compound	symmetry	case	method	result	experiment
ordered NbAs0.5P0.5	Cm	-	PET-MAD-S 1.6 (machine-learned potential)	bulk modulus B0 162 GPa	-
hexagonal niobium diboride	-	-	BEEF-vdW	E_form -0.7 eV atom⁻¹	formation enthalpy = -198 kJ/mol (298 K, calorimetry)
Cr4CoNiB4	Pmmm	1 + 1 superlattice	MACE-MPA-0 (machine-learned potential)	atomic volume 9 A^3/atom	-
ordered BaAl0.5Ga0.5SnH	P3m1	1 + 1 superlattice	PET-MAD-S 1.6 (machine-learned potential)	E_form -0.6 eV atom⁻¹	-
cadmium metatitanate	R3c	-	r2SCAN meta-GGA	theoretical electronic band gap 3.0 eV	CdTiO3 (phase not stated): band gap = 2.8 eV
MnSnNi6	P4/mmm	1 + 1 superlattice	LDA (VWN)	magnetization M 0.5 Bohr magnetons per atom	-
YSn	Cmcm	-	DFT (PBEsol)	D(E) averaged from about 0.4 eV below to about 0.4 eV above EF 0.552 states/eV per atom	-
Li2Au2SeS	C2/m	2 + 2 superlattice	r2SCAN meta-GGA	directionally averaged hole effective mass (harmonic mean) 0.442 m0	-